1. Sr2PbTiO6 (space group P4/mmm): MACE-MPA-0 (machine-learned potential) volume 13.9 Å³/atom
2. Rb (space group I41/amd): DFT (PBE) volume 95.7 Å³/atom; vs lab value: Rb (Im-3m): volume = 88.70 Å³/atom (90 K, diffraction)